Benchmark for Gd3Zn11 (Immm)

### Volume
| source | value | notes |
|---|---|---|
| lab | 18.25 Å³/atom | diffraction |
| DFT (PBE) | 18.3 Å³/atom | calculated |
| r2SCAN meta-GGA | 17.7 Å³/atom | calculated |